Q: What does B3LYP give for CsBiGeS4 in P21/c (on the r2SCAN+rVV10 structure)?
A: The calculated lowest direct bandgap is 3.14 eV.

Task: estimate the BEEF-vdW result for crednerite CuMnO₂.
Answer: calculated lowest direct bandgap 0.99 eV

Task: estimate the r²SCAN0 result for Pb3BiV3O12 in Cc (on the r2SCAN structure).
Answer: calculated lowest direct bandgap 4.79 eV

Task: estimate the r²SCANh result for sulvanite (Cu₃VS₄).
Answer: calculated lowest direct bandgap 2.21 eV

Task: estimate the HSEsol result for pseudo-hollandite TlCr₅Se₈.
Answer: calculated lowest direct bandgap 1.02 eV

Q: What does HSE06+D3 give for Na₂SrGeS₄ in R3c?
A: The calculated lowest direct bandgap is 3.95 eV.
In experiments on it, the band gap is 3.8 eV (powder, optical absorption edge).

Q: What does HSE06+D3 give for β-Na2S2 in P63/mmc?
A: The calculated lowest direct bandgap is 2.47 eV.

Q: What does vdW-DF3-opt2 give for α-Mn₂SiO₄?
A: The calculated lowest direct bandgap is 1.30 eV.

Task: estimate the r²SCAN0 result for CsIO₃ in R3m.
Answer: calculated lowest direct bandgap 5.45 eV
In experiments on it, the band gap is 4.2 eV (powder).

Q: What does BLYP give for CuSO4·5H2O in P-1?
A: The calculated lowest direct bandgap is 0.89 eV.

Q: What does r²SCANh give for diopside (CaMgSi2O6) in C2/c?
A: The calculated lowest direct bandgap is 6.91 eV.

Q: What does HSE06 with spin-orbit coupling give for LiGaO2 in Pna21 (on the r2SCAN structure)?
A: The calculated lowest direct bandgap is 5.09 eV.
Experimentally, it has a band gap of 5.6 eV (powder, optical band gap).

Q: What does optB86b-vdW give for CsSbSe₂ in P2₁/c?
A: The calculated lowest direct bandgap is 1.41 eV.

Task: estimate the revPBE+D3 result for K3Ta2AsSe11 in Cc.
Answer: calculated lowest direct bandgap 1.19 eV

Task: estimate the revPBE+D3 result for Ca₄PrO(BO₃)₃ in Cm (remark: 4f levels left out).
Answer: calculated lowest direct bandgap 4.66 eV

Task: estimate the DFT (r2SCAN) result for Sr(OH)₂ in Pnma.
Answer: calculated lowest direct bandgap 4.94 eV